Simulation summary

Q: What does PBE+D3(BJ) give for the (11-20) surface of wurtzite GaP [P63mc] (9.6 Å film)?
A: The computed energy gap is 1.6 eV.
Experimentally, GaP (P63mc) has a band gap of 2.19 eV (nanostructure, film, 10 K, photoluminescence excitation).

Task: estimate the PBE result for HfZrCN [Pmn21].
Answer: density of states N(E) averaged over approximately EF ± 0.4 eV 0.329 states/eV per atom

Q: What does PBE give for intermetallic Au4Al5Ga3 [P-43m]?
A: The density of states N(E) averaged over approximately EF ± 0.4 eV is 0.292 states/eV per atom.

Q: What does LDA give for an ultrathin sheet of Sb4S3Se3 [P2/m] (3-layer)?
A: The E_vac − E_CBM is 5.1 eV.

Task: estimate the PBEsol result for K4ICl3 [Pm-3m].
Answer: one-third of the trace of the high-frequency dielectric tensor 2.510, directionally averaged long-wavelength refractive index 1.584 and birefringence (ne − no) 0.000

Task: estimate the RPBE result for a (010)-oriented surface of calcium tungsten nitride Ca2WN2 [C2/m] (10.3 Å thick) (remark: doubtful: it includes the strain energy of another functional's geometry).
Answer: surface energy γ 0.8 J m⁻²

Task: estimate the PET-OMAD-S (machine-learned potential) result for intermetallic Ti3Ta3Ru4Cu2 [P-3m1].
Answer: wavenumber of the lowest-lying optical phonon at the Brillouin zone centre (negative if imaginary) 46.12 1/cm

Q: What does AM05 give for VNbCN [R3m]?
A: The density of states N(E) averaged over approximately EF ± 0.4 eV is 0.461 states/eV per atom.